Q: What does rVV10 give for Ga₇AlSe₈ [P3m1] (remark: without LO-TO splitting)?
A: The ω_max(Γ) is 391 cm^-1.

Q: What does HSE06 give for CuCdAlS3 [Cm] (-1% biaxial strain in the (001) plane) (remark: without LO-TO splitting)?
A: The ω_max(Γ) is 476 cm^-1.

Q: What does r2SCAN give for Al₂O₃ [P6₃/mmc] (remark: without LO-TO splitting)?
A: The ω_max(Γ) is 870 cm^-1.
In experiments on Al2O3 (corundum, R-3c), the highest zone-centre phonon is 751 cm⁻¹ (ceramic, Raman backscattering).

Task: estimate the HSE06 result for Mn₃N [P6̄m2] (remark: without LO-TO splitting).
Answer: ω_max(Γ) 652 cm^-1